Computed values

HSE06 run on tetragonal lead zinc selenide (PbZnSe2) (space group P4/mmm, No. 123), with the lattice vectors of PbCdSe2 finished: DOS near E_F (about ±0.2 eV) = 0.152 states/eV per atom, Fermi velocity averaged over the Fermi surface = 7.737 10⁵ m/s
PBEsol run on hexagonal ordered Nb2In0.5Ga0.5C (space group P-6m2, No. 187), (0001) plane strained biaxially by -2.4%, remaining dimensions unchanged finished: DOS near E_F (about ±0.2 eV) = 0.415 states/eV per atom, strain energy = 24.06 meV/atom, mean in-plane normal stress in the tension-positive convention = -11.23 GPa
r2SCAN+rVV10 run on monoclinic vanadium tin selenide (VSn3Se8) (space group P2/m, No. 10) finished: net magnetization = 0.1 μB per atom
MACE-MPA-0 (machine-learned potential) run on monoclinic ordered In2.5Ga0.5AlNP3 (space group Cm, No. 8), [001] axis strained uniaxially by -2% finished: strain energy = 2.685 meV/atom, uniaxial stress (tension positive) = -1.971 GPa
r2SCAN run on monoclinic thallium copper selenide (TlCu3Se2) (space group C2/m, No. 12), biaxially strained by +3% in the (001) plane finished: strain energy = 6.608 meV/atom, mean in-plane normal stress in the tension-positive convention = 1.706 GPa
r2SCAN run on Na2AgPS4 (space group I-4) finished: calculated VBM–CBM gap = 2.1 eV
PBEsol+SOC run on tetragonal MnFe5Ga4 intermetallic (space group P4/mmm, No. 123), [100], [001] shear strain component = +3.38% finished: DOS near E_F (about ±0.2 eV) = 1.170 states/eV per atom, largest single-site spin moment (m_max) = 2.101 μ_B, highest atom-resolved orbital moment m_L in absolute value = 0.044 μ_B
SevenNet-0 (machine-learned potential) run on orthorhombic ordered Ta0.25Nb0.75Au2 (space group Immm, No. 71) finished: E_f = -0.1 eV per atom
PET-OMat-S (machine-learned potential) run on orthorhombic manganese aluminum germanide (MnAl2Ge) (space group Cmcm, No. 63), biaxially strained by +3% in the (010) plane (remark: doubtful: it relaxed to a cell whose proportions differ from the given one's by over 8%) finished: volume per atom = 15 Å³/atom
r2SCAN+D4 run on triclinic C17H22B10 (space group P-1, No. 2) (remark: doubtful: the cell isn't fully relaxed) finished: volume per atom = 9 Å³/atom [measured: volume = 9.63 Å³/atom (293 K, diffraction)]
PET-MAD-S 1.6 (machine-learned potential) run on RaCd2P2 (space group P-3m1) finished: bulk modulus K = 50 GPa
PBEsol run on trigonal MoCsTeO6 (space group P312, No. 149) finished: volume per atom = 18 Å³/atom
r2SCAN run on zinc-blende GaSb (space group F-43m), -2.4% biaxial strain in the (001) plane, other dimensions held (remark: without LO-TO splitting) finished: maximum zone-center phonon frequency (no LO-TO splitting) = 239 cm⁻¹ [measured: GaSb (F-43m): highest zone-centre phonon = 226 cm⁻¹ (by Raman scattering, on a bulk sample)]
rev-vdW-DF2 run on orthorhombic GeS (space group Amm2, No. 38) finished: volume per atom = 21 Å³/atom [measured: GeS (Pnma): volume = 20.48 Å³/atom (diffraction)]
HSE06 run on monoclinic Sn2Ca4S3O5 (space group Pm, No. 6) finished: calculated VBM–CBM gap = 1.9 eV
HSE06 run on PtCo4Ni3 (space group Pmm2), +2% biaxial strain in the (010) plane, other dimensions held (remark: doubtful: the cells may be in different spin or electronic states, so their differences needn't come from the stated change) finished: DOS near E_F (about ±0.2 eV) = 0.406 states/eV per atom, degree of spin polarisation around E_F = -44.85 %, largest single-site spin moment (m_max) = 2.220 μ_B
GFN1-xTB (tight binding) run on monoclinic ordered In0.4Ga0.6As (space group Cm, No. 8) finished: lowest optical phonon frequency at Γ (imaginary shown as negative) = 26.77 cm⁻¹
PBEsol run on tetragonal PtNi2Ga intermetallic (space group I-4m2, No. 119) finished: DOS near E_F (about ±0.2 eV) = 1.262 states/eV per atom, Fermi velocity averaged over the Fermi surface = 2.153 10⁵ m/s
PBEsol run on monoclinic BiNi2SbAs2 (space group P21, No. 4) finished: DOS near E_F (about ±0.4 eV) = 0.437 states/eV per atom
PBEsol+DMFT run on MnCo2Al (space group Pm-3m) finished: highest long-lived on-site d-electron moment in the paramagnetic (PM) phase = 3.427 μ_B, instantaneous d-shell moment (maximum over sites) = 3.618 μ_B
MS-B86bl run on tetragonal V2Cr3 intermetallic (space group I4/mmm, No. 139) finished: DOS near E_F (about ±0.2 eV) = 0.654 states/eV per atom
AK13 run on B7NAs6 (space group I-4m2) (remark: doubtful) finished: average high-frequency dielectric constant = 8.974, n_avg (long-wavelength limit, mean over directions) = 2.996
MACE-MPA-0 (machine-learned potential) run on hexagonal indium gold aluminum germanide (In3AuAl3Ge2) (space group P-62m, No. 189), biaxially strained by -2.4% in the (10-10) plane finished: volume per atom = 21 Å³/atom
r2SCAN run on Ru3Ni3Ge2Si2 (space group Cm), on the lattice of Co3Ni3Ge2Si2 finished: ⟨d_NN⟩ = 2.285 Å, average distance from the Ru site to its 11 nearest neighbors = 2.540 Å